{"formula": "Re2SSe2Te", "sg": "P-1", "case": "Cr substituting for Re (next to 3 Re, 1 S, 3 Se and 2 Te), 1 in 12", "xc": "LC-ωPBE", "total magnetization of the cell [μB]": 1, "maximum spin magnetic moment on a single atom [μB]": 2.661}
{"formula": "CsCl-type CaPd", "case": "(110) face, film thickness 14.7 Å", "xc": "hybrid DFT (HSE06)", "remark": "doubtful: it includes the strain energy of another functional's geometry", "surface energy σ [J/m^2]": 0.71}
{"formula": "Lu5Sn3O", "sg": "Fmmm", "case": "neutral vacancy on the lutetium sublattice (site 1 of 3), supercell size: 36 atoms", "xc": "HSE03", "DOS near E_F (about ±0.4 eV) [states/eV per atom]": 0.379}
{"formula": "CoPtCu", "sg": "P4mm", "case": "(110) face, film thickness 7.6 Å", "xc": "DFT-PBEsol", "DOS near E_F (about ±0.2 eV) [states/eV per atom]": 0.791, "spin polarization around the Fermi energy [%]": -52.12, "maximum spin magnetic moment on a single atom [μB]": 1.921}
{"formula": "LiAlSe2", "sg": "I-42d", "case": "(110) face, film thickness 10.3 Å", "lab value": "bulk LiAlSe2 (Pna21): band gap 3.6 eV (powder, optical band gap)", "xc": "DFT (LDA)", "calculated bandgap [eV]": 2.58}
{"formula": "Co4PtNi8", "sg": "C2/m", "case": "(100) surface, 3.9 Å film", "xc": "HSE12s", "DOS near E_F (about ±0.2 eV) [states/eV per atom]": 0.194, "spin polarization around the Fermi energy [%]": 30.39}
{"formula": "ScInS3", "sg": "Cmc21", "case": "two-dimensional (2D) nanosheet, 1-layer slab", "xc": "r2SCAN+D3(BJ)", "conduction band minimum below the vacuum level [eV]": 4.48}
{"formula": "Y2Zn2In", "sg": "P4/mbm", "case": "lanthanum-on-yttrium substitution, substituted fraction x = 1/12", "xc": "HSE03", "DOS near E_F (about ±0.4 eV) [states/eV per atom]": 0.631}
{"formula": "In2GaP2As", "sg": "Cm", "case": "(010) surface, 4.1 Å film", "xc": "DFT-PBEsol", "conduction band minimum below the vacuum level [eV]": 3.66}
{"formula": "Cu2HgGeSe2Te2", "sg": "C2", "case": "cadmium-on-mercury substitution, substituted fraction x = 1/4", "xc": "vdW-DF3-opt2", "DOS near E_F (about ±0.4 eV) [states/eV per atom]": 0.160}
{"formula": "TiAlN2", "sg": "I-42d", "case": "zinc-on-aluminum substitution, substituted fraction x = 1/8", "xc": "DFT (r2SCAN)", "DOS near E_F (about ±0.4 eV) [states/eV per atom]": 0.469}
{"formula": "TiPSe", "sg": "Immm", "case": "(100) face, film thickness 10.0 Å", "xc": "r2SCAN+SOC", "work function [eV]": 4.92}
{"formula": "Ga2V2O7", "sg": "C2/m", "case": "(010) face, film thickness 12.8 Å", "xc": "r2SCAN+rVV10", "conduction band minimum below the vacuum level [eV]": 4.93}
{"formula": "Sc8TaSbS4", "sg": "Amm2", "xc": "OFR2", "remark": "doubtful: the cell and its end members may not have kept one structure", "ΔH_mix relative to Sc4SbS2 (Cmcm) and Sc4TaS2 (Cmcm) [meV/atom]": -12.19}
{"formula": "Mg3ZnAl3Ge2", "sg": "P31m", "case": "neutral vacancy on the aluminum sublattice, 27-atom supercell, elemental reference states", "xc": "DFT (r2SCAN)", "defect formation energy [eV]": 0.33}
{"formula": "KReBr6", "sg": "R-3", "case": "ruthenium-on-rhenium substitution, substituted fraction x = 1/4", "xc": "DFT (r2SCAN)", "spin polarization around the Fermi energy [%]": 44.24}
{"formula": "Co2Ni3", "sg": "I4/mmm", "xc": "HSEsol", "calculated bandgap [eV]": 0.00}
{"formula": "Pd4CoCu3O8", "sg": "R-3m", "xc": "DFT-PBEsol", "net magnetic moment μ [μB per atom]": 0.06}
{"formula": "MgAg6Al", "sg": "P4/mmm", "xc": "DFT-PBEsol", "DOS near E_F (about ±0.4 eV) [states/eV per atom]": 0.283}
{"formula": "LaYAl2", "sg": "P4/mmm", "case": "(110) face, film thickness 5.2 Å", "xc": "DFT (LDA)", "work function [eV]": 3.15}
{"formula": "1T-PdSe2", "case": "two-dimensional (2D) nanosheet, 1-layer slab", "lab value": "PdSe2 (Pbca): electron affinity 4.35 eV (nanostructure, 10.5 nm thick nanosheet)", "xc": "HSEsol", "conduction band minimum below the vacuum level [eV]": 4.77}
{"formula": "CuO2", "sg": "R-3m", "xc": "DFT (LDA)", "DOS near E_F (about ±0.2 eV) [states/eV per atom]": 0.907, "mean Fermi speed [10⁵ m/s]": 2.251}
{"formula": "kesterite Cu2ZnGeS4", "sg": "I-4", "case": "phosphorus-on-germanium substitution, substituted fraction x = 1/5", "xc": "r2SCAN+rVV10", "total magnetization of the cell [μB]": 0.994, "maximum spin magnetic moment on a single atom [μB]": 0.145}
{"formula": "GaBNP", "sg": "C2/m", "case": "two-dimensional (2D) nanosheet, 5 layers thick", "xc": "MS1", "VBM depth below vacuum [eV]": 5.50}